Computed values

According to DFT (r2SCAN), Y<sub>2</sub>AsTe (space group #194) has a magnetic moment of 0.0 μB per atom.
At the DFT (r2SCAN) level, the nickel beryllium boride Ni<sub>4</sub>BeB<sub>4</sub> (space group #15) shows a magnetic moment of 0.0 μB per atom.
According to DFT (r2SCAN), double perovskite ZrMgLa<sub>2</sub>O<sub>6</sub> has a static dielectric constant of 33.
At the DFT (r2SCAN) level, the sodium tungsten oxide Na<sub>2</sub>WO<sub>4</sub> (space group #70) shows a density of 4.62 g/cm³, an energy above competing phases of 46 meV/atom and a cohesive energy of 5.36 eV/atom.
When CaCl2 (Pnnm) is measured, the volume is 28.09 Å³/atom (diffraction). At the r2SCAN+rVV10 level, rutile-type CaCl<sub>2</sub> shows a volume of 28 Å³ per atom.
According to HSE06 with spin-orbit coupling, Tl<sub>2</sub>TeS<sub>2</sub> (space group #36) has an excess of the least direct gap over the band gap by HSE06 with spin-orbit coupling of 0.30 eV and a narrowing of HSE06's band gap by spin-orbit coupling of 0.11 eV.
According to hybrid DFT (HSE06), Nb<sub>2</sub>Sn<sub>3</sub>CdBa<sub>6</sub>O<sub>18</sub> (space group #87) (carriers: holes) has a hole mass in HSE06, in the lightest direction of 0.46 mₑ, a density-of-states mass of the holes in HSE06 of 1.34 mₑ, an assured density-of-states mass of the holes in HSE06 of 1.34 mₑ, a complexity factor of the holes in HSE06 of 2.7, an assured complexity factor of the holes in HSE06 of 2.7 and a least vertical distance from the holes' band to the next, near its edge, in HSE06 of 0.95 eV.
According to hybrid DFT (HSE06), LuI2Br (space group C2) has a calculated least direct gap of 4.10 eV.
According to DFT (r2SCAN), LiIrGa (space group P63/mmc) has a share of sunlight that a flat surface absorbs of 37 %, a plasmonic quality −ε1/ε2 at 633 nm of 0.54, a reflectance at 633 nm of 61 %, a transmittance of daylight through a film 10 nm thick of 30 %, a contrast of the reflectance between polarisations at 633 nm of 22 points and a ratio of the second-greatest to the greatest of the three principal plasma energies of 1.
At the a learned potential, on a structure that the potential relaxed and DFT didn't level, the nickel beryllium silicide Ni<sub>4</sub>Be<sub>3</sub>Si<sub>3</sub> (space group #156) shows a volume by a learned potential, on a structure that it relaxed and DFT didn't of 11.00 Å³ per atom, a formation energy by a learned potential, on a structure that it relaxed and DFT didn't of -0.384 eV per atom and an energy above rivals by a learned potential, on a structure that it relaxed and DFT didn't of 56 meV per atom.
At the DFT (r2SCAN) level, CsTa(BO3)2 (space group R-3m) shows a density of 5.01 g/cm³, an energy above competing phases of 19 meV/atom and a cohesive energy of 6.58 eV/atom.
At the DFT (r2SCAN) level, MgCd2 (space group Pnma) (no spin) shows a density of 6.52 g/cm³, a cohesive energy of 1.34 eV/atom and a states at Fermi level of 0.336 per eV per atom.